Simulation summary

compound & symmetry & case & theory & result & expt. \\
\hline
wurtzite InN (11$\bar{2}$0) & P6$_{3}$mc & thickness t = 3.6 Å & PBEsol & calculated band gap E$_{g}$ 1.08 eV & bulk InN (wurtzite, P63mc): band gap 0.69 eV (0 K) \\
wurtzite CdS & - & manganese at the cadmium position, 1 of 18 replaced & PBE & a 4.179 Å; unit-cell edge length c 6.802 Å; average distance from the impurity site to the 4 nearest atoms 2.425 Å; relative change in volume per atom -1.055 % & - \\
cubic perovskite BaNbO$_{3}$ & - & neutral vacancy on the barium sublattice, 40-atom cell, μ$_{i}$ = μ$_{i}$(pure element) & PET-MAD-S 1.6 (machine-learned potential) & defect formation energy 2.88 eV & - \\
xenotime YPO$_{4}$ & I4$_{1}$/amd & - & PBEsol & average volume per atom 11.9 Å3/atom & volume 11.87 Å³/atom (diffraction) \\